AlAs2Ga5P4 (P3m1, No. 156), +1% uniaxial strain parallel to [11-20] by DFT (r2SCAN) (remark: without LO-TO splitting) => ω_max(Γ) 461 cm⁻¹
As4BeMgSi2 (I-42m, No. 121), in the BeMgGe2As4 lattice by PET-OMAD-S (machine-learned potential) (remark: without LO-TO splitting) => ω_max(Γ) 488 cm⁻¹
TiAg5 (P4/mmm), on the lattice of HfAg5 by DFT (PBEsol) (remark: without LO-TO splitting) => ω_max(Γ) 201 cm⁻¹
L12 Ni3Ge (Pm-3m) by PET-OMat-S (machine-learned potential) (remark: without LO-TO splitting) => ω_max(Γ) 287 cm⁻¹
CuGaSe2 (P42/m) by PET-OMAD-S (machine-learned potential) (remark: without LO-TO splitting) => ω_max(Γ) 315 cm⁻¹ [experimental value: CuGaSe2 (I-42d): highest zone-centre phonon = 257 cm⁻¹ (polarised infrared reflectivity)]
ordered TiPtAgIn0.5Al0.5 (P-4m2, No. 115) by MACE-MPA-0 (machine-learned potential) (remark: without LO-TO splitting) => ω_max(Γ) 276 cm⁻¹
Hg4Zn2S3Se3 (P3m1) by BEEF-vdW (remark: without LO-TO splitting) => ω_max(Γ) 293 cm⁻¹
InY2Zn (Amm2, No. 38) by DFT (PBEsol) (remark: without LO-TO splitting) => ω_max(Γ) 184 cm⁻¹
MgTi5 (P-6m2), at 15 GPa by EAM (force field) (remark: without LO-TO splitting) => ω_max(Γ) 390 cm⁻¹
Mo3Ti (P4/mmm, No. 123) by DFT (PBEsol) (remark: without LO-TO splitting) => ω_max(Γ) 310 cm⁻¹
ordered Sn0.25Ge0.75Se0.25Te0.75 (Pm, No. 6), -1.5% (001) biaxial strain by rVV10 (remark: without LO-TO splitting) => ω_max(Γ) 191 cm⁻¹
Ba2Cu2STeSe (Cm), -1% biaxial strain in the (001) plane by DFT (r2SCAN) (remark: without LO-TO splitting) => ω_max(Γ) 262 cm⁻¹